DFT results

AuGa (space group I4₁/amd) / WC / atomic volume 17 Å3/atom; vs observed: AuGa (Pnma): volume = 17.14 Å³/atom (diffraction)
PbZn₄Se₂Te₃ (space group R3m) / DFT (PBEsol) / atomic volume 29 Å3/atom